First-principles data

DFT-r2SCAN gives Li2CoCl4 (Cmmm, #65) (+0.5% uniaxial strain along [010]) a largest spin moment on one atom of 2.547 μB. As measured, unstrained Li2CoCl4 (low temperature orthorhombic, Cmmm) has an ordered moment of 2.19 μB (for Co, 3.5 K, neutron powder diffraction).

GFN1-xTB (tight binding) predicts that Ga5Al2SbAs6 (R3m) (at 6 GPa) has a volume of 22.1 Å³ per atom.

PBE+D3 gives Te4Se5 (P1, #1) (P1 order with 89% unlike pairs) a calculated smallest direct gap of 0.208 eV.

PBE+U predicts that Sr5Co2MoO10 (I4/mmm, #139) has a net magnetic moment of 0.37 μB per atom.

MACE-MPA-0+D3(BJ) (machine-learned potential) gives ordered Hg0.5Zn0.5S (R3m, #160) a shear modulus (Hill average) of 20.38 GPa, a Young's modulus (Hill average) of 55.38 GPa, an elastic constant C11 of 95.57 GPa, an elastic constant C12 of 48.01 GPa, an elastic constant C13 of 45.34 GPa and an elastic constant C33 of 121.0 GPa.

DFT-PBE predicts that Nd3NiGe2 (Pnma, #62) (remark: 4f levels left out) has a calculated gap between filled and empty bands at the mesh's k-points, which can be wider than the band gap (0 if under 0.1 eV) of 0.00 eV.

SevenNet-0 (machine-learned potential) predicts that PtNiAl2 (Pmn21) (-3% biaxial strain in the (100) plane) has an energy relative to the unstrained cell of 13.04 meV/atom and a mean in-plane stress, positive in tension of -5.277 GPa.

DFT-r2SCAN gives a 2D sheet of GeP (+0.5% biaxial strain in its plane) a hole mass (harmonic mean over directions) of 3.211 m_e, an energy relative to the unstrained cell of 0.420 meV/atom and a mean in-plane stress, positive in tension of 0.532 N/m.

DFT-PBEsol gives Ni3Sn2Bi2 (C2/m, #12) (+0.75% biaxial strain in the (001) plane) a longest distance from Sn to its first shell of neighbours of 2.777 Å and a strain normal to the (001) plane of -0.755 %.

DFT-PBEsol gives W2ReO9 (Cmmm) a density of states within about 0.4 eV of the Fermi level of 0.136 states/eV per atom.

DFT-PBE gives a 2D sheet of PbSnCl4 (+2% uniaxial strain along a shortest lattice vector) an energy relative to the unstrained cell of 0.950 meV/atom and a uniaxial stress, positive in tension of 0.316 N/m.

DFT-PBEsol predicts that MnNiP (P-62m) has a net magnetic moment of 0.73 μB per atom.

DFT-PBE predicts that B2 TaRu (Pm-3m, #221) has a volume of 16.0 Å³ per atom. Experiment gives it a volume of 16.19 Å³/atom (diffraction).

optB88-vdW gives Na2Br3 (R-3c) a density of states within about 0.2 eV of the Fermi level of 0.796 states/eV per atom.

DFT-PBEsol predicts that ordered AlP0.25As0.75 (P-43m, #215) (-2% uniaxial strain along [001]) has a calculated smallest direct gap of 1.078 eV.

DFT-PBEsol predicts that B20 RuGe has a lowest optical phonon at the zone centre (negative if imaginary) of 118.3 cm⁻¹.

HSE06@PBE predicts that rutile GeO2 (P42/mnm) (-1.2% biaxial strain in the (001) plane) has a calculated band gap of 3.56 eV. In experiments on unstrained GeO2 (rutile, P42/mnm), the band gap is 4.68 eV (10 K, optical absorption).

DFT-PBE gives NiW (P4/mmm, #123) (+3.6% shear strain between [100] and [001]) a density of states within about 0.2 eV of the Fermi level of 0.958 states/eV per atom, an energy relative to the unstrained cell of 8.272 meV/atom and a shear stress of 5.509 GPa.

PBE+D3 predicts that In2Ga2SbP3 (Cmm2) (+5.4% shear strain between [100] and [010]) has an energy relative to the unstrained cell of 5.196 meV/atom and a shear stress of 1.206 GPa.

DFT-PBE predicts that RbAgO (I4/mmm, #139) (-0.5% biaxial strain in the (001) plane) has a mean electron effective mass of 0.55 electron masses.

DFT-PBEsol predicts that ordered Sn0.25Si0.75 (Fmm2, #42) has a lattice constant a of 4.021 Å, a lattice constant b of 9.614 Å, a lattice constant c of 10.16 Å, a density of 3.432 g/cm³, a mean distance to the nearest neighbour of 2.416 Å and a shortest distance from Sn to its first shell of neighbours of 2.548 Å.

DFT (LDA) gives InTlSe2 (I4/mcm, #140) (-0.75% biaxial strain in the (001) plane) a lattice constant a of 7.502 Å, a lattice constant c of 6.959 Å, a density of 8.093 g/cm³, a mean distance to the nearest neighbour of 2.858 Å, a shortest distance from In to its first shell of neighbours of 3.217 Å and a longest distance from In to its first shell of neighbours of 3.751 Å. Measurements on unstrained InTlSe2 (I4/mcm) find a = 8.064, c = 6.833 Å (diffraction). Measurements on unstrained InTlSe2 (tetragonal, I4/mcm) find a density of 7.18 g/cm³ (single crystal, 293 K).

PET-OMAD-S (machine-learned potential) predicts that Sr2Pt5Zn5 (Amm2, #38) has a lowest optical phonon at the zone centre (negative if imaginary) of 54.94 cm⁻¹.

DFT-PBE gives LaIr3Si2 (P6/mmm, #191) a volume of 17.1 Å³ per atom.